First-principles data

PBEsol on HSE06 bands + spin-orbit coupling predicts that AlBAs₂ [P3m1] has an electron mobility (directional average, 300 K) of 479.7 cm2/V·s, a μe in the basal plane at 300 K of 415.1 cm2/V·s, a c-axis component of the electron mobility tensor at 300 K of 608.8 cm2/V·s, a p-type carrier mobility at 300 K (orientational average) of 552.9 cm2/V·s, a basal-plane hole mobility at 300 K of 691.2 cm2/V·s and a hole mobility along the c axis at 300 K of 276.2 cm2/V·s.
PBEsol on HSE06 bands + spin-orbit coupling gives AlBN2 [P3m1] an electron mobility (directional average, 300 K) of 134.7 cm2/V·s, a μe in the basal plane at 300 K of 95.59 cm2/V·s and a c-axis component of the electron mobility tensor at 300 K of 212.9 cm2/V·s.
PBEsol on HSE06 bands + spin-orbit coupling predicts that B3 aluminum antimonide has an electron mobility (directional average, 300 K) of 342.0 cm2/V·s, a longitudinal electron mobility (parallel to stress, 300 K) of 342.0 cm2/V·s, a mean transverse electron mobility (⊥ to the loading axis, 300 K) of 342.0 cm2/V·s, a p-type carrier mobility at 300 K (orientational average) of 463.7 cm2/V·s, a hole mobility along the stress direction at 300 K of 463.7 cm2/V·s and an average μh normal to the stress axis at 300 K of 463.7 cm2/V·s. Measurements on AlSb (F-43m) find an electron mobility of 200 cm²/(V s) (298 K) and a hole mobility of 0.042 m²/(V s) (300 K, pure).
PBEsol on HSE06 bands + spin-orbit coupling gives B₃N₂As [I4̄m2] ((001) biaxial strain, ε = -1.6%) an electron mobility (directional average, 300 K) of 518.9 cm2/V·s, a mean electron mobility in the plane of strain at 300 K of 458.6 cm2/V·s, an electron mobility perpendicular to the strained plane at 300 K of 639.2 cm2/V·s, a p-type carrier mobility at 300 K (orientational average) of 99.61 cm2/V·s, a hole mobility at 300 K averaged over directions in the strained plane of 147.5 cm2/V·s and a hole mobility μh normal to the plane of strain at 300 K of 3.736 cm2/V·s.
PBEsol on HSE06 bands + spin-orbit coupling gives GaAlPSb [Pmm2] (-2.4% [010] uniaxial strain) an electron mobility (directional average, 300 K) of 1556 cm2/V·s, a longitudinal electron mobility (parallel to stress, 300 K) of 1032 cm2/V·s, a mean transverse electron mobility (⊥ to the loading axis, 300 K) of 1818 cm2/V·s, a p-type carrier mobility at 300 K (orientational average) of 720.1 cm2/V·s and a hole mobility along the stress direction at 300 K of 1375 cm2/V·s.
PBEsol on HSE06 bands + spin-orbit coupling gives GaAlN₂ [P3m1] an electron mobility (directional average, 300 K) of 1057 cm2/V·s, a μe in the basal plane at 300 K of 1136 cm2/V·s, a c-axis component of the electron mobility tensor at 300 K of 899.5 cm2/V·s, a mean electron mobility in the plane of strain at 300 K of 1136 cm2/V·s, an electron mobility perpendicular to the strained plane at 300 K of 899.5 cm2/V·s and a p-type carrier mobility at 300 K (orientational average) of 40.39 cm2/V·s. When Al0.5Ga0.5N (alloy, P63mc) is measured, the electron mobility is 74 cm²/(V s) (film, 4.4e+18 carriers per cm³, n-type, Si-In co-doped) and the electron mobility is 33.6 cm²/(V s) (film, doped, 1.4e+18 carriers per cm³, 295 K, Hall mobility, van der Pauw Hall effect). When Al0.5Ga0.5N (alloy, wurtzite, P63mc) is measured, the hole mobility is 2.7 cm²/(V s) (film, 2.2e+17 carriers per cm³, p-type, Mg-doped, on AlN/sapphire template).
PBEsol on HSE06 bands + spin-orbit coupling predicts that zinc-blende ZnS (at a pressure of 5 GPa) has an electron mobility (directional average, 300 K) of 494.1 cm2/V·s and a p-type carrier mobility at 300 K (orientational average) of 59.69 cm2/V·s. In the lab, ZnS (cubic, F-43m) at ambient pressure shows a hole mobility of 0.001 m²/(V s) (298 K). In the lab, ZnS (zincblende, F-43m) at ambient pressure shows an electron mobility of 0.014 m²/(V s), or 140 cm²/(V s) (293 K).
PBEsol on HSE06 bands + spin-orbit coupling predicts that wurtzite gallium nitride has an electron mobility (directional average, 300 K) of 1617 cm2/V·s, a μe in the basal plane at 300 K of 1670 cm2/V·s, a c-axis component of the electron mobility tensor at 300 K of 1510 cm2/V·s, a p-type carrier mobility at 300 K (orientational average) of 59.71 cm2/V·s, a basal-plane hole mobility at 300 K of 64.87 cm2/V·s and a hole mobility along the c axis at 300 K of 49.40 cm2/V·s. Experiment gives it an electron mobility of 1300 cm²/(V s) (bulk), an electron mobility of 1250 cm²/(V s) (wurtzite, 298 K), an electron mobility of 1000 cm²/(V s) (bulk), a hole mobility of 30 cm²/(V s) (wurtzite) and a hole mobility of 30 cm²/(V s) (wurtzite, 300 K).
PBEsol on HSE06 bands + spin-orbit coupling gives Al2PAs [P-4m2] (+2% biaxial strain in the (001) plane) an electron mobility (directional average, 300 K) of 495.6 cm2/V·s, a mean electron mobility in the plane of strain at 300 K of 463.3 cm2/V·s, an electron mobility perpendicular to the strained plane at 300 K of 560.2 cm2/V·s, a p-type carrier mobility at 300 K (orientational average) of 256.4 cm2/V·s, a hole mobility at 300 K averaged over directions in the strained plane of 212.6 cm2/V·s and a hole mobility μh normal to the plane of strain at 300 K of 344.0 cm2/V·s.
PBEsol on HSE06 bands + spin-orbit coupling predicts that MgZn₂O₃ [P3m1] (+1.5% [0001] uniaxial strain) has an electron mobility (directional average, 300 K) of 211.3 cm2/V·s, a longitudinal electron mobility (parallel to stress, 300 K) of 223.5 cm2/V·s and a mean transverse electron mobility (⊥ to the loading axis, 300 K) of 205.2 cm2/V·s.
PBEsol on HSE06 bands + spin-orbit coupling gives ScAlN₂ [P4/mmm] (-0.5% [110] uniaxial strain) (remark: doubtful) an electron mobility (directional average, 300 K) of 421.3 cm2/V·s, a longitudinal electron mobility (parallel to stress, 300 K) of 632.4 cm2/V·s and a mean transverse electron mobility (⊥ to the loading axis, 300 K) of 315.7 cm2/V·s.
PBEsol on HSE06 bands + spin-orbit coupling gives ZnSiN₂ (zinc silicon nitride) [R3̄m] (+1.5% [11̄00] uniaxial strain) an electron mobility (directional average, 300 K) of 135.8 cm2/V·s, a longitudinal electron mobility (parallel to stress, 300 K) of 141.0 cm2/V·s and a mean transverse electron mobility (⊥ to the loading axis, 300 K) of 133.2 cm2/V·s.
PBEsol on HSE06 bands + spin-orbit coupling predicts that w-aluminum nitride (at a pressure of 6 GPa) has an electron mobility (directional average, 300 K) of 688.1 cm2/V·s, a μe in the basal plane at 300 K of 806.1 cm2/V·s, a c-axis component of the electron mobility tensor at 300 K of 451.9 cm2/V·s, a p-type carrier mobility at 300 K (orientational average) of 64.17 cm2/V·s, a basal-plane hole mobility at 300 K of 26.51 cm2/V·s and a hole mobility along the c axis at 300 K of 139.5 cm2/V·s. When AlN (P63mc) at ambient pressure is measured, the electron mobility is 426 cm²/(V s) and the hole mobility is 14 cm²/(V s) (298 K). When AlN (wurtzite, P63mc) at ambient pressure is measured, the hole mobility is 14 cm²/(V s) (highest value).
PBEsol on HSE06 bands + spin-orbit coupling gives 3C-SiC [F-43m] (+2% uniaxial strain along [001]) an electron mobility (directional average, 300 K) of 2269 cm2/V·s, a longitudinal electron mobility (parallel to stress, 300 K) of 2941 cm2/V·s, a mean transverse electron mobility (⊥ to the loading axis, 300 K) of 1933 cm2/V·s, a p-type carrier mobility at 300 K (orientational average) of 270.3 cm2/V·s, a hole mobility along the stress direction at 300 K of 237.8 cm2/V·s and an average μh normal to the stress axis at 300 K of 286.5 cm2/V·s. In the lab, unstrained SiC (3C, F-43m) shows an electron mobility of 1000 cm²/(V s) (low field) and a hole mobility of 0.004 m²/(V s), or 40 cm²/(V s) (300 K).
PBEsol on HSE06 bands + spin-orbit coupling predicts that GaInN₂ [P3m1] has an electron mobility (directional average, 300 K) of 1697 cm2/V·s, a μe in the basal plane at 300 K of 1599 cm2/V·s, a c-axis component of the electron mobility tensor at 300 K of 1892 cm2/V·s, a p-type carrier mobility at 300 K (orientational average) of 48.32 cm2/V·s, a basal-plane hole mobility at 300 K of 55.95 cm2/V·s and a hole mobility along the c axis at 300 K of 33.05 cm2/V·s.
PBEsol on HSE06 bands + spin-orbit coupling predicts that delafossite silver indium oxide ((0001) biaxial strain, ε = -0.5%) has an electron mobility (directional average, 300 K) of 347.2 cm2/V·s, a mean electron mobility in the plane of strain at 300 K of 302.8 cm2/V·s, an electron mobility perpendicular to the strained plane at 300 K of 436.1 cm2/V·s, a p-type carrier mobility at 300 K (orientational average) of 19.19 cm2/V·s, a hole mobility at 300 K averaged over directions in the strained plane of 20.43 cm2/V·s and a hole mobility μh normal to the plane of strain at 300 K of 16.72 cm2/V·s. In experiments on AgInO2 (delafossite, R-3m), the electron mobility is 1.4 cm²/(V s) (film, 3.3e+20 carriers per cm³, 298 K, Hall mobility, Sn-doped, degenerate n-type).
PBEsol on HSE06 bands + spin-orbit coupling predicts that InAl₂N₃ [P3m1] ((0001) biaxial strain, ε = +1.5%) has an electron mobility (directional average, 300 K) of 911.9 cm2/V·s, a mean electron mobility in the plane of strain at 300 K of 884.0 cm2/V·s, an electron mobility perpendicular to the strained plane at 300 K of 967.7 cm2/V·s, a p-type carrier mobility at 300 K (orientational average) of 28.10 cm2/V·s, a hole mobility at 300 K averaged over directions in the strained plane of 41.66 cm2/V·s and a hole mobility μh normal to the plane of strain at 300 K of 0.969 cm2/V·s.
PBEsol on HSE06 bands + spin-orbit coupling predicts that AlB₃N₄ [P4̄m2] ((100) biaxial strain, ε = -0.75%) has an electron mobility (directional average, 300 K) of 375.2 cm2/V·s, a mean electron mobility in the plane of strain at 300 K of 421.8 cm2/V·s, an electron mobility perpendicular to the strained plane at 300 K of 282.1 cm2/V·s, a p-type carrier mobility at 300 K (orientational average) of 70.21 cm2/V·s, a hole mobility at 300 K averaged over directions in the strained plane of 97.79 cm2/V·s and a hole mobility μh normal to the plane of strain at 300 K of 15.06 cm2/V·s.
PBEsol on HSE06 bands + spin-orbit coupling predicts that BN [F-43m] (+2% biaxial strain in the (111) plane) has an electron mobility (directional average, 300 K) of 822.0 cm2/V·s, a mean electron mobility in the plane of strain at 300 K of 783.9 cm2/V·s, an electron mobility perpendicular to the strained plane at 300 K of 898.1 cm2/V·s, a p-type carrier mobility at 300 K (orientational average) of 340.0 cm2/V·s, a hole mobility at 300 K averaged over directions in the strained plane of 176.9 cm2/V·s and a hole mobility μh normal to the plane of strain at 300 K of 666.1 cm2/V·s. Experiment gives unstrained BN (cubic, F-43m) an electron mobility of 200 cm²/(V s) (300 K) and a hole mobility of 500 cm²/(V s) (300 K).
PBEsol on HSE06 bands + spin-orbit coupling predicts that ScInN₂ [R3m] ((0001) biaxial strain, ε = +1.6%) has an electron mobility (directional average, 300 K) of 850.8 cm2/V·s, a mean electron mobility in the plane of strain at 300 K of 955.7 cm2/V·s, an electron mobility perpendicular to the strained plane at 300 K of 641.1 cm2/V·s, a p-type carrier mobility at 300 K (orientational average) of 23.54 cm2/V·s, a hole mobility at 300 K averaged over directions in the strained plane of 32.95 cm2/V·s and a hole mobility μh normal to the plane of strain at 300 K of 4.722 cm2/V·s.
PBEsol on HSE06 bands + spin-orbit coupling gives zinc-blende CdTe [F-43m] an electron mobility (directional average, 300 K) of 1283 cm2/V·s and a p-type carrier mobility at 300 K (orientational average) of 101.4 cm2/V·s. When it is measured, the electron mobility is 1050 cm²/(V s) (295 K) and the hole mobility is 100 cm²/(V s) (maximum value).
PBEsol on HSE06 bands + spin-orbit coupling gives zinc-blende aluminum phosphide (-1% [111] uniaxial strain) an electron mobility (directional average, 300 K) of 522.1 cm2/V·s, a longitudinal electron mobility (parallel to stress, 300 K) of 478.6 cm2/V·s, a mean transverse electron mobility (⊥ to the loading axis, 300 K) of 543.8 cm2/V·s, a p-type carrier mobility at 300 K (orientational average) of 168.5 cm2/V·s, a hole mobility along the stress direction at 300 K of 377.0 cm2/V·s and an average μh normal to the stress axis at 300 K of 64.20 cm2/V·s. When unstrained AlP (zincblende, F-43m) is measured, the electron mobility is 80 cm²/(V s) (300 K, high-purity).
PBEsol on HSE06 bands + spin-orbit coupling predicts that B₃As₂Bi [P3m1] has an electron mobility (directional average, 300 K) of 564.7 cm2/V·s, a μe in the basal plane at 300 K of 581.3 cm2/V·s, a c-axis component of the electron mobility tensor at 300 K of 531.7 cm2/V·s, a p-type carrier mobility at 300 K (orientational average) of 1771 cm2/V·s, a basal-plane hole mobility at 300 K of 2352 cm2/V·s and a hole mobility along the c axis at 300 K of 609.5 cm2/V·s.
PBEsol on HSE06 bands + spin-orbit coupling gives ZnO (zinc oxide) [F4̄3m] an electron mobility (directional average, 300 K) of 311.0 cm2/V·s. Experiment gives ZnO (phase not stated) an electron mobility of 183 cm²/(V s) (single crystal, 2e+18 carriers per cm³, 298 K, Hall mobility, n-type, gas-phase grown).